BaBiAsO6 (P312, trigonal) by r2SCAN (remark: without LO-TO splitting) → top zone-centre optical mode 658 cm⁻¹
RuPtO4 (Cmmm, orthorhombic), -2.4% biaxial strain in the (001) plane by r2SCAN (remark: without LO-TO splitting) → top zone-centre optical mode 796 cm⁻¹
Sr2Mn2OSe2F2 (I4/mmm, tetragonal), at 12 GPa by r2SCAN (remark: without LO-TO splitting) → top zone-centre optical mode 508 cm⁻¹
LaHgSi (I4_1md, tetragonal) by HSE06 (remark: without LO-TO splitting) → top zone-centre optical mode 321 cm⁻¹
AuGeAs (R3m, rhombohedral) by r2SCAN (remark: without LO-TO splitting) → top zone-centre optical mode 327 cm⁻¹
Zn6S3Se2Te (P3m1, trigonal), -0.75% biaxial strain in the (0001) plane by PBEsol (remark: without LO-TO splitting) → top zone-centre optical mode 330 cm⁻¹
ErIrSi3 (I4mm) by SevenNet-0 (machine-learned potential) (remark: without LO-TO splitting) → top zone-centre optical mode 391 cm⁻¹
PdO2 (palladium dioxide) (P6_3mc, hexagonal) by rev-vdW-DF2 (remark: without LO-TO splitting) → top zone-centre optical mode 586 cm⁻¹
MgY3O (Pm-3m, cubic) by PBEsol (remark: without LO-TO splitting) → top zone-centre optical mode 372 cm⁻¹
Zn3SSeTe (Cm), +3.38% shear strain between [001] and [010] by r2SCAN (remark: without LO-TO splitting) → top zone-centre optical mode 300 cm⁻¹
rock-salt sodium bromide (Fm-3m, cubic), +2.25% shear strain between [110] and [001] by PBEsol (remark: without LO-TO splitting) → top zone-centre optical mode 139 cm⁻¹; vs expt.: NaBr (Fm-3m): highest zone-centre phonon = 135 cm⁻¹ (film, far-infrared transmission)
RbBa2TaO5 (Immm, orthorhombic), on the lattice of RbSr2TaO5 by r2SCAN (remark: without LO-TO splitting) → top zone-centre optical mode 776 cm⁻¹
NaHf2N3 (P-3m1, trigonal) by vdW-DF3-opt2 (remark: without LO-TO splitting) → top zone-centre optical mode 634 cm⁻¹
TiRu3 (Pm-3m, cubic) by WC (remark: without LO-TO splitting) → top zone-centre optical mode 243 cm⁻¹
cubic aluminum nitride (F-43m, cubic), +2.4% shear strain between [001] and [110] by HSE06 (remark: without LO-TO splitting) → top zone-centre optical mode 674 cm⁻¹; vs expt.: AlN (F-43m): highest zone-centre phonon = 646 cm⁻¹ (film, infrared spectroscopic ellipsometry)
CsSbS2 (R3m, rhombohedral) by MACE-MPA-0 (machine-learned potential) (remark: without LO-TO splitting) → top zone-centre optical mode 222 cm⁻¹